K3As11 (Pbcn): theory against experiment

Volume. Calculations give 29.97 Å³/atom with r²SCAN+rVV10. In the lab it is 30.00 Å³/atom (diffraction).